Crystal; Symmetry; Case; Theory; Remark; Result; expt.
Nb3ZrO8; Pmmm; -; MACE-MPA-0 (machine-learned potential); -; heat of formation -2.8 eV per atom; -
Al4TiLa; P6/mmm; uniaxial [11-20] strain of +4.5%; PET-MAD-S 1.6 (machine-learned potential); -; "strain energy per atom 12.32 meV atom⁻¹; σ (uniaxial, tension positive) 4.225 GPa"; -
Ti3HfSi2Ge2; Pm; biaxially strained by -2.25% in the (001) plane, cell otherwise fixed; DFT-PBEsol; -; "density of electronic states g(E) within roughly 0.2 eV on either side of the Fermi level 0.292 states/eV per atom; strain energy per atom 18.86 meV atom⁻¹; average in-plane stress (tensile positive) -8.858 GPa"; -
Li2KBN2; I4/mmm; -; DFT (LDA); -; "lowest optical-branch frequency at the BZ center (negative for an imaginary mode) 98.99 cm⁻¹; orientationally averaged electronic relative permittivity ε_r,∞ 3.643"; -
CuTi; P-6m2; -; DFT-PBEsol; -; average volume per atom 14 Å³ per atom; CuTi (P4/mmm): volume = 14.08 Å³/atom (diffraction)
Sc2Ge2Te5; P-3m1; -; r2SCAN+rVV10; without LO-TO splitting; highest phonon wavenumber at q = 0 (without LO–TO splitting) 246 cm⁻¹; -
In2SbAs; R3m; -; PET-OMat-S (machine-learned potential); -; average volume per atom 33 Å³ per atom; -
Ti2PbSrO6; P4mm; pressurized to 7.5 GPa; HSE03; -; calculated direct band gap 2.847 eV; -
Hf3SSe5; P3m1; -; PET-OMAD-S+D3(BJ) (machine-learned potential); -; "elastic modulus C44 24.11 GPa; ν_H 0.204"; -
BiRb3SbCl9; P3m1; -; RPBE; -; electron effective mass m* 1.05 mₑ; -
ScAlN2; P4/mmm; -; GW (G₀W₀@PBE); -; calculated VBM–CBM gap 1.8 eV; -
Pd2SeTe; -; sheet; RPBE; -; density of electronic states g(E) within roughly 0.2 eV on either side of the Fermi level 1.033 states/eV per atom; -
Sb2SeTe2; -; ultrathin sheet, +1.5% in-plane biaxial strain; PW91; -; calculated direct band gap 0.843 eV; -
CuPt; Pm-3m; -; DFT-PBE; -; average volume per atom 14 Å³ per atom; -
ordered CdTe0.75Se0.25; P-43m; shear strain of +1.8% between the [001] and [110] directions; DFT (LDA); -; calculated VBM–CBM gap 0.4 eV; -
ordered ZrSe0.5Te1.5; P3m1; -; rVV10; without LO-TO splitting; highest phonon wavenumber at q = 0 (without LO–TO splitting) 219 cm⁻¹; -
AlCoRuNb; P4mm; -; DFT-PBEsol; -; heat of formation -0.4 eV per atom; -
Cu2ReCl6; R-3; -; rVV10; not the ground state; heat of formation -0.7 eV per atom; -
CrI2; P21; -3% axial strain along [100] at fixed cross-section; PBE+D3(BJ); -; magnetic moment per atom 0.0 μB/atom; -
TiSTe; -; ultrathin sheet; DFT-PBEsol; doubtful; density of electronic states g(E) within roughly 0.2 eV on either side of the Fermi level 0.368 states/eV per atom; -
ordered Si0.5Sn0.5; Pmma; -; DFT-PBE; doubtful: it includes the strain energy of another functional's geometry; heat of formation 0.2 eV per atom; -
PtTl4; Im-3m; at 1 GPa; DFT (LDA); -; average volume per atom 26 Å³ per atom; -
Cd5MgTe6; C2/m; -; DFT-PBE; -; calculated VBM–CBM gap 0.0 eV; -
Ba2PbP2; Cmc21; -; PET-OMat-S (machine-learned potential); -; "Voigt–Reuss–Hill shear modulus 13.93 GPa; Hill-averaged Young's modulus 36.31 GPa; ν_H 0.303; longitudinal sound speed in the polycrystalline material 3.007 km/s; S-wave velocity of the polycrystalline material 1.597 km/s; Θ_D (elastic) 165.6 K"; -
AuLa; Cmcm; biaxial ε_∥ = +1%, (001) plane; PET-OMat-S (machine-learned potential); without LO-TO splitting; highest phonon wavenumber at q = 0 (without LO–TO splitting) 108 cm⁻¹; -
MnPtNi6; P4/mmm; +2% uniaxial strain along [110]; DFT-PBEsol; -; ⟨ε_⊥⟩ -0.600 %; -
Al2Ga3InN6; P3m1; -; PET-MAD-S 1.6 (machine-learned potential); -; "Voigt–Reuss–Hill shear modulus 98.91 GPa; Hill-averaged Young's modulus 251.3 GPa; elastic modulus C11 325.5 GPa; elastic modulus C12 120.2 GPa; elastic modulus C13 96.09 GPa; elastic modulus C33 364.5 GPa"; -
Sn3Pb4S5Se2; R3m; -; DFT-PBE; -; average volume per atom 27 Å³ per atom; -
hexagonal WSi2; P6222; +2.25% biaxial strain in the (10-10) plane, other dimensions held; SCAN; -; calculated direct band gap 0.862 eV; -
Zr2HfO6; Immm; pressurized to 4 GPa; DFT-PBEsol; -; "longest O–neighbour distance in the first coordination sphere 2.185 Å; (V − V_0)/V_0 -1.475 %"; -
Pt5Se4; P21/c; -3% biaxial strain in the (001) plane; GFN1-xTB (tight binding); -; average volume per atom 19 Å³ per atom; unstrained Pt5Se4 (P21/c): volume = 18.35 Å³/atom (diffraction)
NiAuCuAl; F-43m; -; PW91; -; heat of formation -0.2 eV per atom; -